Calculated properties

NaAgCd2F6 (space group Pmc21, orthorhombic) | r2SCAN+rVV10 | computed energy gap: 1.88 eV
c-Hf3N4 | HSE06 with spin-orbit coupling | computed energy gap: 1.83 eV [experiment: band gap 2.05 eV (soft X-ray absorption and emission spectroscopy)]
SrBi4Ti4O15 (space group I4/mmm, tetragonal) | HSE06 | computed energy gap: 2.91 eV
ternary skutterudite Ge3Ir2S3 | evGW0 | computed energy gap: 1.58 eV
orthorhombic ZnSiN2 (space group Pna21) | evGW0 | computed energy gap: 5.47 eV
CoSbS (space group P213, cubic) | DD-r2SCANH with spin-orbit coupling | computed energy gap: 1.02 eV [experiment: CoSbS (phase not stated): band gap 0.69 eV (from high-temperature resistivity, resistivity Arrhenius fit)]
alpha-PbO2-type ZnF2 | HSE06 | computed energy gap: 6.27 eV [experiment: ZnF2 (P42/mnm): band gap 7.0 eV]
UMn (space group I213, cubic) | r2SCAN | computed energy gap: 0.00 eV
Au2O3 (space group Fdd2, orthorhombic) | HSE06 | computed energy gap: 2.52 eV
SrGa2O4 (space group P21/c, monoclinic) | HSE06 | computed energy gap: 4.92 eV [experiment: SrGa2O4 (phase not stated): optical gap 4.7 eV (optical absorption)]
AgBSe2 (space group I-42d, tetragonal) | HSE06 | computed energy gap: 2.56 eV
CaAl2Sb2O7 (space group R32, rhombohedral) | HSE06 | computed energy gap: 4.36 eV
(CH9N6)(C2H3O2N6) (space group P-1) | HSE06+D3 | computed energy gap: 4.71 eV
monoclinic NdNbO4 | HSE06 (remark: 4f levels left out) | computed energy gap: 5.29 eV
Ac2MnO5 (space group Pnma, orthorhombic) | HSE06 | computed energy gap: 3.91 eV
SrYSi4N7 (space group P63mc, hexagonal) | DD-r2SCANH with spin-orbit coupling | computed energy gap: 4.98 eV
Ca2FeN2 (space group C2/m) | r2SCAN | computed energy gap: 0.64 eV
Zn3SeS2 (space group Cc, monoclinic) | HSE06 | computed energy gap: 2.90 eV
thenardite-type Ag2SO4 | r2SCANh | computed energy gap: 2.68 eV [experiment: optical gap 3.86 eV (at room temperature, by diffuse reflectance, on a polycrystalline sample)]
CaU2O6 (space group Immm) | HSE06 | computed energy gap: 2.56 eV
ordered InSb0.5P0.5 (space group R3m, rhombohedral) | HSE06 | computed energy gap: 0.00 eV
Ag2CdGeTe2Se2 (space group C2, monoclinic) | HSE06 | computed energy gap: 0.96 eV
LaHBr2 (space group P63/mmc, hexagonal) | HSE06 | computed energy gap: 4.90 eV
CuPO3F (space group P-1) | HSE06+D3 | computed energy gap: 3.93 eV
BaAlSi5O2N7 (space group P1) | HSE06 | computed energy gap: 5.28 eV
KNdCdTe3 (space group Cmcm, orthorhombic) | r2SCAN (remark: 4f levels left out) | computed energy gap: 1.81 eV
LiTa3O8 (space group P21/c, monoclinic) | HSE06 | computed energy gap: 5.25 eV
SrSn3Se4 (space group R-3m) | HSE06 | computed energy gap: 0.45 eV
Ca2ZnAsN (space group P4/mmm, tetragonal) | HSE06 | computed energy gap: 0.00 eV
palmierite-type Ba3(PO4)2 | DD-r2SCANH with spin-orbit coupling | computed energy gap: 8.85 eV
Zn2GeSiP4 (space group I-4, tetragonal) | HSE06 | computed energy gap: 1.88 eV
LaMo5O8 (space group P21/c, monoclinic) | r2SCAN | computed energy gap: 0.00 eV